How well do first-principles methods describe LiNbO3-type TiMnO3?

Lattice constant a. Calculations give 5.181 Å with DFT-PBE, 5.103 Å with DFT-PBEsol and 5.176 Å with DFT (r2SCAN). In the lab it is 5.205 Å (II, 298 K) and 5.205 Å.

Lattice constant c. Calculations give 13.81 Å with DFT (r2SCAN), 14.02 Å with DFT-PBE and 13.82 Å with DFT-PBEsol. Experiment gives 13.699 Å (II, 298 K) and 13.7 Å (LiNbO3 structure (MnTiO3 II)).

Néel temperature. Calculations give 19 K with r²SCAN+U fit to orders, Monte Carlo and 26 K with r²SCAN+U. Experiment gives 24 K (II).

Bulk modulus. Calculations give 168 GPa with hybrid DFT (HSE06), 173 GPa with DFT (r2SCAN), 172 GPa with r²SCAN+U and 180 GPa with r²SCAN+U+rVV10. Experiment gives 179 GPa (powder, 300 K, X-ray diffraction in a diamond anvil cell) and 158 GPa (LiNbO3 type, MnTiO3 II).

Density. Calculations give 4.75 g/cm³ with r²SCAN+rVV10, 4.594 g/cm³ with DFT-PBE, 4.65 g/cm³ with r²SCAN+U, 4.7 g/cm³ with hybrid DFT (HSE06), 4.819 g/cm³ with DFT-PBEsol, 4.69 g/cm³ with r²SCAN+U+rVV10, 4.691 g/cm³ with DFT (r2SCAN) and 4.49 g/cm³ with PBE+U. Experiment gives 4.68 g/cm³ (LiNbO3 structure (MnTiO3-II)).

Curie-Weiss temperature. Calculations give -118 K with r²SCAN+U fit to orders and -123 K with r²SCAN+U. In the lab it is -175 K (II, high-pressure modification, magnetic susceptibility).